Computed values

crystal & symmetry & case & theory & remark & B0 [GPa] & observed \\
\hline
LaAgMg4In & #123 & - & PBEsol & - & 48 & - \\
TiRhAl2 & P4mm & - & PET-OMat-S (machine-learned potential) & - & 126 & - \\
Ca2PdPtGe6 & #38 & - & PBEsol & - & 88 & - \\
SrPdGa & #187 & - & PBEsol & - & 57 & - \\
CaCdMgSi2 & #119 & - & HSE06 & - & 60 & - \\
MnFe2Co3 & #10 & - & PBEsol & doubtful: the cells may be in different spin or electronic states, so their differences needn't come from the stated change & 255 & - \\
MoCuZn & P4mm & - & PET-OMAD-S (machine-learned potential) & - & 158 & - \\
Al2B2P3As & #156 & - & PET-OMat-S (machine-learned potential) & - & 96 & - \\
IrCuAl4 & C2/m & - & HSE06 & - & 139 & - \\
HfMoC & #157 & - & PBEsol & - & 244 & - \\
CuAuIn & #74 & - & HSE06 & - & 83 & - \\
Nb2PtAu & #139 & - & PBEsol & - & 227 & - \\
MoW2N6 & #21 & - & PBEsol & - & 104 & - \\
silicon dioxide & #20 & at 2 gigapascals & PET-OMAD-S (machine-learned potential) & - & 31 & SiO2 (rutile-type (stishovite), P42/mnm) at ambient pressure: bulk modulus = 302 GPa (ultrasonic interferometry) \\
Rb4PI & R-3m & - & PET-OMat-S (machine-learned potential) & - & 8 & - \\
W2RuPt3Ni2 & #69 & - & PET-OMat-S (machine-learned potential) & - & 264 & - \\
Ba2Ga2TaNbO10 & #2 & - & MACE-MPA-0 (machine-learned potential) & - & 113 & - \\
TiCu3 & #194 & - & MACE-MPA-0 (machine-learned potential) & - & 129 & - \\
Ag2AlGaS4 & I-4 & - & PBEsol+D3(BJ) & - & 80 & - \\
La2Rh3Zn & #166 & - & PBEsol & - & 127 & - \\
Ag2Sb & Fm-3m & - & PBEsol & - & 75 & - \\
Nb4C2PS & #187 & - & PBEsol & - & 227 & - \\
BaCdCu2P2 & #164 & - & PET-OMat-S (machine-learned potential) & - & 69 & - \\
Hf2CrMn2Fe & #12 & - & MACE-MPA-0 (machine-learned potential) & - & 172 & - \\
Zn6S3Te2Se & C2 & - & PET-OMat-S (machine-learned potential) & - & 55 & - \\
MgBiS2Br & #12 & - & PBEsol & - & 44 & - \\
Y2CuGe & #38 & - & PBEsol & - & 79 & - \\
Mo4ZnAlC2 & #187 & - & PET-MAD-S 1.6 (machine-learned potential) & - & 164 & - \\
Pt5Zn & #123 & - & PET-OMat-S (machine-learned potential) & - & 218 & - \\
Y2Rh & #225 & - & vdW-DF-C09 & - & 81 & - \\
Mg2SrO3 & #164 & - & r²SCAN & - & 131 & - \\
InCuHfSe3 & #63 & - & PET-OMat-S (machine-learned potential) & - & 37 & - \\